DFT results

compound  space group  system  functional  remark  result  lab value
TaPd  P4/nmm  -  HSE06 hybrid DFT  -  volume per atom 16.3 Å^3/atom  -
B₇NP₆  I4̄m2  -1.2% uniaxial strain along [001]  mBJ  -  calculated E_gap 1.32 eV  -
AlZn₃  P1̄  -  vdW-DF-cx  doubtful: it relaxed to a cell whose proportions differ from the given one's by over 8%  volume per atom 14.7 Å^3/atom  -
ZrRuTe  F-43m  +0.8% uniaxial strain along [111]  r2SCAN meta-GGA  -  total energy per atom referenced to zero strain 0.650 meV per atom; uniaxial stress σ (positive in tension) 1.315 GPa  -
Sc₃CuP₂Te₂  P4̄m2  -  HISS  -  calculated E_gap 1.72 eV  -
LaPdMnGe2  I-4m2  at 20 GPa  MACE-MPA-0 (machine-learned potential)  without LO-TO splitting  ω_max(Γ) 274 cm⁻¹  -
Al₆N₅P  P31m  -  HSE06 hybrid DFT  -  calculated E_gap 4.43 eV  -
Rh₆Lu₂YCa₃  Cmmm  -  DFT-LDA  -  average DOS within approximately ±0.4 eV of the Fermi level 0.398 states/eV per atom  -
BiCu₂LaO₂Se₂  P4mm  +0.5% biaxial strain in the (100) plane  r2SCAN+D3(BJ)  -  volume per atom 17.5 Å^3/atom  -
BiSI  C2/m  -  rev-vdW-DF2  without LO-TO splitting  ω_max(Γ) 265 cm⁻¹  BiSI (Pnma): highest zone-centre phonon = 284 cm⁻¹ (film, Raman)
H₂AlCl₅  P1  -  HSE06+D3(BJ)  doubtful: the cells may differ in a second way, such as a distortion that only some of them made, so their differences needn't come from the stated change  minimum optical phonon frequency ω_min at the Γ point (imaginary modes negative) 44.01 cm⁻¹  -
Al₃Ga₄NSb₆  R3m  -  r2SCAN meta-GGA  -  calculated E_gap 0.00 eV  -
Ga₂CdBa₂O₆  C2/m  -  PBEsol+D3(BJ)  -  volume per atom 15.4 Å^3/atom  -
RuLiF₆  P312  +1% biaxial strain in the (11-20) plane  DFT (PBEsol)  -  minimum optical phonon frequency ω_min at the Γ point (imaginary modes negative) 111.3 cm⁻¹  -
GaIr₂Hf  I4/mmm  -0.8% biaxial strain in the (001) plane  PET-OMat-S (machine-learned potential)  -  total energy per atom referenced to zero strain 1.739 meV per atom; mean in-plane stress σ∥ (positive = tensile) -2.208 GPa  -
CsScSe2  R3m  -  DFT (PBEsol)  -  calculated E_gap 1.28 eV  -
HgS  R3m  -  DFT (PBEsol)  -  volume per atom 25.4 Å^3/atom  HgS (F-43m): volume = 25.05 Å³/atom (diffraction)
AlNbMo4  P-3m1  -  rev-vdW-DF2  -  average DOS within approximately ±0.2 eV of the Fermi level 0.827 states/eV per atom  -
Hf2Rh  P-3m1  -  optB88-vdW  -  average DOS within approximately ±0.2 eV of the Fermi level 1.414 states/eV per atom  -
BiP3O4F4  P1  -  rVV10  -  me* 0.79 m_e  -
Mo₂TaTi  F4̄3m  -  r2SCAN meta-GGA  -  E_f -0.05 eV/atom  -
Ag₂CsCl₂I  P2₁/m  -  r2SCAN meta-GGA  without LO-TO splitting  ω_max(Γ) 216 cm⁻¹  -
Ta₂CaK₂O₇  I4/mmm  -  DFT (PBEsol)  -  bulk modulus B0 107 GPa  -
GaKGeS₄  I4̄  -  HSE06 hybrid DFT  -  second-order elastic constant C33 30.61 GPa; second-order elastic constant C44 13.12 GPa; Poisson's ratio (Hill) 0.263; polycrystalline longitudinal elastic wave velocity vl 3.964 km s⁻¹; speed of sound (shear waves, polycrystal) 2.248 km s⁻¹; Debye temperature from elastic wave velocities 250.1 K  -